r2SCAN meta-GGA gives a sheet of NiS a workfunction of 5.1 eV.
SevenNet-0 (machine-learned potential) predicts that HfWTe₈ (space group P422, No. 89) has an enthalpy of formation of -0.3 eV atom⁻¹.
HSE06 hybrid DFT predicts that the (110) surface of chalcopyrite ZnSnAs2 (space group I-42d) (6.2 Å film) has an EA of 4.8 eV.
GGA-PBEsol gives a D019 Fe₃Ge(0001) slab (t_film = 8.3 Å) a near-Fermi-level density of states (DOS, window half-width ≈ 0.2 eV) of 0.800 states/eV per atom, an electron spin polarization in an energy window around EF of -22.16 % and a largest local magnetic moment (spin contribution) of 2.230 Bohr magnetons.
GGA-PBE predicts that oxygen substituting for nitrogen (site 2 of 4) in Ge₂SiN₄ (space group P2₁/m, No. 11) (x_O = 12.5%) has a calculated largest gap near EF of 1.242 eV and a calculated HOMO-LUMO gap of 0.000 eV.
GGA-PBEsol predicts that the (11-20) surface of GaAlO3 (space group R3c) (4.9 Å film) has an EA of 4.8 eV.
PBE0@PBE predicts that Ga substituting for Si in GeSi2O6 (space group C2) (25% Ga) has a calculated largest gap near EF of 5.395 eV, a calculated HOMO-LUMO gap of 0.813 eV, a net spin magnetic moment per cell of 1 Bohr magnetons and a largest local magnetic moment (spin contribution) of 0.142 Bohr magnetons.
optB88-vdW predicts that a nanosheet of TaMoSe₄ (space group Cm, No. 8) (1L) has an enthalpy of formation of -0.6 eV atom⁻¹.
GGA-PBEsol predicts that the (111) facet of Mo (molybdenum) (t_film = 4.5 Å) (remark: doubtful) has a workfunction of 4.0 eV. As measured, it has a work function of 4.3 eV (single crystal, (111) face, thermionic emission).
PBEsol+D3 gives an InAlPAs(112̄0) slab (space group R3m, No. 160) (t_film = 8.2 Å) an ionisation energy of 5.2 eV.
HSEsol gives SnSi₃ (space group R3m, No. 160) a calculated min. direct gap of 0.940 eV.
HSE06 hybrid DFT gives a nanosheet of ZrSnS₂Se₂ (space group Pm, No. 6) (N = 3 layers) (remark: doubtful: so small a gap may close between the k-points) a calculated band gap of 0.1 eV.
GGA-PBEsol predicts that the (110) surface of cristobalite-like GeSe2 (space group I-42d) (12.2 Å film) has a calculated min. direct gap of 1.463 eV. When bulk GeSe2 (P21/c) is measured, the band gap is 2.5 eV (crystalline).
MACE-MPA-0 (machine-learned potential) predicts that Zn₄SnGeSi₂N₈ (space group P1, No. 1) has a bulk modulus of 167 GPa.
GGA-PBE predicts that indium substituting for tin in SnGe₄C (space group P3m1, No. 156) (1 out of 4) (remark: doubtful: it includes the strain energy of another functional's geometry) has a substitution energy E_sub of -0.1 eV.
GGA-PBE gives Cs₂MoTlF₆ (space group Fm3̄m, No. 225) a volume per atom of 22 Å3/atom. Measurements on it find a volume of 20.72 Å³/atom (diffraction).
PET-MAD-S 1.6 (machine-learned potential) gives an InNbSi₂(112̄0) slab (space group R3m, No. 160) (t_film = 6.9 Å) a surface energy γ of 1.0 J/m².
GGA-PBEsol gives Fe9Co7 (space group Pm-3m) a unit-cell edge length a of 5.600 Å.
GGA-PBE gives a neutral Ge vacancy (site 2 of 4) in SiGe (space group P1) (32-atom cell) a calculated HOMO-LUMO gap of 0.000 eV.
GGA-PBEsol predicts that the (110) surface of CoCuAl2 (space group P4/mmm) (4.0 Å film) has a workfunction of 4.7 eV.
GGA-PBE predicts that a neutral vacancy on the copper sublattice in Cu₂GaAlO₄ (space group P3̄m1, No. 164) (cell size N_atoms = 32) has a calculated largest gap near EF of 1.421 eV and a calculated HOMO-LUMO gap of 0.000 eV. Measurements on undoped CuAl0.5Ga0.5O2 (alloy, R-3m) find a band gap of 2.84 eV (optical absorption).
r2SCAN+D3(BJ) gives antimony substituting for sulfur (site 4 of 4) in WMoS₄ (space group R3m, No. 160) (1 out of 16) (remark: doubtful: the moment doesn't fit the electron count, so bands are partly filled on this k-mesh) a net spin magnetic moment per cell of 0.875 Bohr magnetons and a largest local magnetic moment (spin contribution) of 0.163 Bohr magnetons.
PET-OMAD-S (machine-learned potential) predicts that lithium substituting for mercury in cinnabar mercury(II) telluride (1 out of 12) has a substitution energy E_sub of -0.9 eV.
DFT-LDA predicts that the (111) surface of IrSn2 (space group Fm-3m) (3.7 Å film) (remark: doubtful: it includes the strain energy of another functional's geometry) has a surface energy γ of 1.0 J/m².